We ran G0W0@r2SCAN on As8O11 (space group #1) and found that its calculated band gap by G0W0 to which the spectrum is moved is 3.59 eV and its calculated band gap by G0W0 is 3.59 eV.
We ran r2SCAN, for one domain at 0 K on strontium dibromide (space group #31) and found that its size of the longitudinal piezoelectric coefficient d along c is 1.0 pC/N.
We ran r²SCAN on PtPdSc2 (space group #123) and found that its share of sunlight that a flat surface absorbs is 36 %, its plasmonic quality −ε1/ε2 at 633 nm is 0.94, its reflectance at 633 nm is 60 %, its transmittance of daylight through a film 10 nm thick is 56 %, its contrast of the reflectance between polarisations at 633 nm is 4 points and its ratio of the second-greatest to the greatest of the three principal plasma energies is 0.99.
When AgScH (space group #129) is calculated with r²SCAN, the phonon-limited resistivity at 300 K along the best direction is 12.57 μΩ cm, the ratio of the highest to the lowest resistivity by direction is 1.51, the phonon-limited resistivity at 77 K by Ziman's formula in r2SCAN is 2.13 μΩ cm, the rise of the phonon-limited resistivity with temperature at 300 K in r2SCAN is 0.39 % per K, the Drude lifetime of the electrons at 300 K in r2SCAN is 16.9 fs and the plasma energy in r2SCAN is 4.52 eV.
We ran G0W0@r2SCAN on YCaNaSe3 (space group #44) (start: r²SCAN) and found that its least direct gap by G0W0 from r2SCAN is 3.64 eV and its excess of the least direct gap over the band gap by G0W0 from r2SCAN is 0.34 eV.
When LuSeCl (space group #11) is calculated with PBE, the net magnetic moment is 0.0 μB per atom.
We ran r²SCAN on HgBaGe2Se6 (space group #1) and found that its calculated band gap is 1.9 eV.
We ran r²SCAN on IrNiLu2 (space group #225) and found that its phonon-limited resistivity at 300 K along the best direction in r2SCAN is 6.23 μΩ cm, its ratio of the highest to the lowest resistivity by direction in r2SCAN is 1, its phonon-limited resistivity at 77 K by Ziman's formula in r2SCAN is 1.23 μΩ cm, its rise of the phonon-limited resistivity with temperature at 300 K in r2SCAN is 0.347 % per K, its Drude lifetime of the electrons at 300 K in r2SCAN is 24.5 fs and its plasma energy in r2SCAN is 5.67 eV.
We ran PBEsol on PtNa3H4 (space group #47) and found that its formation energy is -0.3 eV per atom.
When β-Li2TiO3 (space group C2/c) is calculated with r²SCAN, the formation energy is -2.9 eV per atom. In experiments on it, the formation enthalpy is -1670.7 kJ/mol (298.15 K).
When Zn2Ir2Li (space group #166) (wavelength: 517, thickness: 10) is calculated with r2SCAN+rVV10, the least plasma energy over polarisations is 2.52 eV, the ratio of the second-greatest to the greatest of the three principal plasma energies is 1, the reflectance at 517 nm is 63 %, the plasmonic quality −ε1/ε2 at 517 nm is 0.01, the lightness L* is 81 and the redness a* is -5.
When Cs2BH4 (space group P3m1) is calculated with r2SCAN+rVV10, from the optical spectrum, the plasma energy of the free electrons is 1.89 eV.
We ran r²SCAN on B3AsSe6 (space group Pa-3) and found that its formation energy is -0.2 eV per atom.
We ran r2SCAN+rVV10 on BeZrB (space group #194) and found that its volume is 12 Å³ per atom.
When stannous chlorofluoride (space group #33) is calculated with r2SCAN+rVV10, the volume is 21 Å³ per atom. Experiment gives SnClF (Pnma) a volume of 22.59 Å³/atom (diffraction).
We ran r2SCAN with independent particles and G0W0's gap, at 589 nm on antifluorite K2O (space group Fm-3m) (gap: G0W0, wavelength: 589, thickness: 500) and found that its refractive index at 589 nm, if that lies below the direct gap is 1.71 and its birefringence at 589 nm, if that lies below the direct gap is 0.000.
We ran r²SCAN on BaCu2Ge2O7 (space group Pnma) and found that its net magnetic moment is 0.0 μB per atom.
When CdPt2Ca2 (space group #71) is calculated with PBEsol, the resistivity at 300 K is 11 μΩ cm.
When ZnV2B2 (space group #65) is calculated with r²SCAN (remark: the magnetic order is undecided), the largest atomic moment is 0.40 μB, the magnetisation is 0.00 T, the size of the spin polarisation at Fermi level is 0.0 % and the lead of parallel spins over the best other order is -2.2 meV per magnetic atom.
We ran r2SCAN, of the electrons alone, at long wavelengths on SbTeI (space group P3m1) and found that its birefringence is 0.970 and its refractive index is 3.589.
When Sn2SrSe3 (space group #164) is calculated with r2SCAN+rVV10, the calculated least direct gap is 0.57 eV.
We ran DD-r2SCANH with spin-orbit coupling on InTlCs2Cl6 (space group #14) and found that its excess of the least direct gap over the band gap by DD-r2SCANH is 0.61 eV.
When RbGaSe2O8 (space group #150) is calculated with r²SCAN, the formation energy is -1.2 eV per atom.
When Al2IrRh (space group #123) is calculated with r²SCAN, the calculated band gap is 0.0 eV.